DFT results

Crystal	Symmetry	Theory	Result	observed
SrLaPt2	P2_1/m, no. 11	r²SCAN	reflectance (450 nm) 49 %; reflectance (550 nm) 45 %; reflectance (633 nm) 43 %; reflectance (650 nm) 42 %	-
Sc3S2	R-3m, no. 166	r²SCAN	hydrostatic bulk modulus 87.1 GPa	-
Ca2ZrTiAs4	P2/m, no. 10	r²SCAN	field gradient Vzz (Zr) -2.39 ×10²¹ V/m²; field gradient's asymmetry (Zr) 0.16; quadrupole coupling size (Zr) 10.2 MHz; highest NQR line (Zr) 3.04 MHz; field gradient Vzz (Ti) -1.24 ×10²¹ V/m²; field gradient's asymmetry (Ti) 0.03	-
orthorhombic zinc monoantimonide	Pbca, no. 61	r2SCAN+rVV10	field gradient Vzz (Zn) 5.51 ×10²¹ V/m²; field gradient's asymmetry (Zn) 0.51; quadrupole coupling size (Zn) 16.3 MHz; highest NQR line (Zn) 4.67 MHz; field gradient Vzz (Sb) 27.8 ×10²¹ V/m²; field gradient's asymmetry (Sb) 0.60	-
Fr2CuAmBr6	Fm-3m, no. 225	r2SCAN+rVV10	volume 33 Å³ per atom	-
LaYPdPt	Amm2, no. 38	r²SCAN	absorption of a small sphere in water (400 to 700 nm) 17 μm²/μm³; absorption of a small sphere in water (700 to 1350 nm) 8.8 μm²/μm³	-
K3HgF7	Cm, no. 8	HSE	sizes of the largest moments within atomic spheres (Hg) 0.52 μB; sizes of the largest moments within atomic spheres (F) 0.34 μB	-
Ra(OH)Br·2H2O	P4/nmm, no. 129	HSE	calculated band gap 6.2 eV	-
Ba8Sr2In	P-1, no. 2	r²SCAN	largest spin moment within a sphere 0.17 μB	-
Cu2GeF6	P4_2/mnm, no. 136	HSE	calculated band gap 1.8 eV	-
Mg2Co5ZnB2	P4/mbm	r²SCAN	formation energy -0.1 eV per atom	-
FeIn(AsO4)2	I-4m2	r2SCAN+U shifted to the HSE06 gap	onset of direct absorption at 1 per μm 4.03 eV; calculated onset above band gap 0.13 eV; onset of direct absorption at 10 per μm 4.14 eV; direct absorption at 589 nm 0.00 per μm; efficiency of an ideal solar cell 0.5 μm thick by direct absorption 0.0 %	-
Mn2PuO6	Pnnm, no. 58	r2SCAN+U	effective density of valence states at 300 K 2.1e+19 per cm³; distance to the next valence band of its spin 0.00 eV; distance to the valence top of the other spin 1.26 eV	-
SrSF	C2/m, no. 12	r²SCAN	r2SCAN gap without the coupling 3.01 eV	-
SrCa2PuTe4	P2/m	HSE	calculated band gap 0.0 eV	-
BaSnV2O8	P-3, no. 147	r2SCAN shifted to the HSE06 gap	refractive index at 589 nm (across c) 1.93; refractive index at 589 nm (along c) 2.00	-
KSrB12	Fm-3m, no. 225	r²SCAN	reflectance (450 nm) 27 %; reflectance (550 nm) 13 %; reflectance (633 nm) 6 %; reflectance (650 nm) 4 %	-
Sr2Ti2O5	Cc	r2SCAN+U shifted to the HSE06 gap	refractive index at 589 nm (nearly perpendicular to the bc plane) 2.35; refractive index at 589 nm (along b) 2.46; refractive index at 589 nm (at 6° from c) 2.52	-
Cs2RbAs	P6_3/mmc, no. 194	r2SCAN+rVV10	nearest neighbours (Rb–As) 3.50 Å; nearest neighbours (Cs–As) 3.75 Å	-
Hf6Pd7Al16	Fm-3m	r²SCAN	volume 16 Å³ per atom	-
Tl3Co2Cl8	C2/m, no. 12	r2SCAN+U+rVV10	field gradient Vzz (Co) 3.50 ×10²¹ V/m²; field gradient's asymmetry (Co) 0.29; quadrupole coupling size (Co) 35.6 MHz; highest NQR line (Co) 7.56 MHz	-
TaNb14Pt	Cmmm, no. 65	r²SCAN	absorption of a small sphere in water (400 to 700 nm) 13 μm²/μm³; absorption of a small sphere in water (700 to 1350 nm) 3.3 μm²/μm³	-
MgIn2IrO6	R3, no. 146	r²SCAN	electrons per atom (filled shells, O 2p) 5.0; band centre from the valence band top (filled shells, O 2p) -4.04 eV	-
C3H5N3S	P2_1/c, no. 14	r2SCAN+rVV10 shifted to the HSE06 gap	refractive index at long wavelengths 1.76; electronic permittivity 3.11; refractive index at 589 nm 1.81; birefringence at long wavelengths 0.268; birefringence at 589 nm 0.286; Abbe number 25	-
AgAlBr3Cl	P1, no. 1	r2SCAN+rVV10	volume 30 Å³ per atom	-
Rb2KNa3Br6	C2/m, no. 12	r2SCAN+rVV10	distance to the next valence band 0.00 eV	-
Cs3Pm2BiSe6	C2/m, no. 12	r2SCAN+rVV10	volume 34 Å³ per atom	-
Sr2AcPaO6	P2_1/c, no. 14	r2SCAN shifted to the HSE06 gap + SOC	refractive index at long wavelengths 1.88; electronic permittivity 3.55; refractive index at 589 nm 1.91; birefringence at long wavelengths 0.026; birefringence at 589 nm 0.028; Abbe number 46	-
KNaNbCl6	P-31c, no. 163	r2SCAN+rVV10 shifted to the HSE06 gap	refractive index at long wavelengths 1.77; electronic permittivity 3.12; refractive index at 589 nm 1.70; birefringence at long wavelengths 0.032; birefringence at 589 nm 0.097; onset of direct absorption at 1 per μm 1.73 eV	-
LaCu3Mn4O12	Im-3	r2SCAN+U	volume 10 Å³ per atom	-
URuGa	P-62m, no. 189	r²SCAN	magnetisation 0.43 T; spin polarisation at Fermi level 5 %	-
paraguanajuatite (bismuth selenide)	-	r2SCAN+rVV10	hole mass (in the ab plane) 0.31 m_e; hole mass (along c) 0.60 m_e	hole mass = 0.24 m_e (in the basal plane, magneto-transport), hole mass = 0.12 m_e